Simulation summary

| crystal | symmetry | system | expt. | functional | result |
|---|---|---|---|---|---|
| Li2CuF4 | P21/c | - | - | r2SCAN+D3(BJ) | reciprocal of the direction-averaged inverse hole effective mass 5.572 mₑ; maximum local spin moment 0.746 μB |
| LiZnN | P-43m | - | - | AM05 | reciprocal of the direction-averaged inverse hole effective mass 0.425 mₑ |
| Pb2SnTiO6 | P4mm, tetragonal | - | - | B3LYP | computed electronic band gap 3.65 eV |
| CsCl-type platinum manganese | - | - | MnPt (P4/mmm): ordered moment 4.3 μB (for Mn, neutron diffraction) | LDA | electronic DOS in a window of about ±0.4 eV centered on the Fermi energy 0.628 states/eV per atom; maximum local spin moment 3.387 μB |
| tetrairon nitride (Fe4N) | Pm-3m, cubic | no spin | Fe4N (P-43m): volume 10.89 Å³/atom (diffraction) | LAK | mean atomic volume 10.0 A^3/atom |
| Ca5V2BiO10 | P1 | - | - | PBE+U | computed E_g sampled on the k-grid (possibly larger than the full-zone gap, set to 0 when less than 0.1 eV) 1.01 eV |
| CuGaPCl | I212121, orthorhombic | +2% biaxial strain in the (100) plane | - | PBEsol | mean atomic volume 20.5 A^3/atom |
| Mn5Co4Pd | P4/m | - | - | MACE-MPA-0 (machine-learned potential) | Voigt–Reuss–Hill shear modulus 85.21 GPa; Young's modulus (Voigt–Reuss–Hill average) 218.8 GPa; C11 284.2 GPa; C12 92.00 GPa; C13 132.2 GPa; C33 236.4 GPa |
| GeSiN2O | P21, monoclinic | -2% biaxial strain in the (100) plane | - | MACE-MPA-0 (machine-learned potential) | strain energy E_s 6.892 meV atom⁻¹; average in-plane stress (σ_xx + σ_yy)/2 (tensile > 0) -4.257 GPa |
| L12 VRh3 | - | - | - | MACE-MPA-0 (machine-learned potential) | incompressibility 261 GPa |
| STO (SrTiO3) | Pm-3m, cubic | on the lattice of SrSnO3 | unstrained SrTiO3 (perovskite, Pm-3m): smallest direct gap 3.75 eV (ellipsometry) | HSE06 | computed minimum direct energy gap 3.437 eV |
| Ti4HfCN4 | R3m, rhombohedral | +2% uniaxial strain along [11-20] | - | PET-MAD-S 1.6 (machine-learned potential) | strain energy E_s 4.538 meV atom⁻¹; applied uniaxial stress (σ > 0 for tension) 7.190 GPa |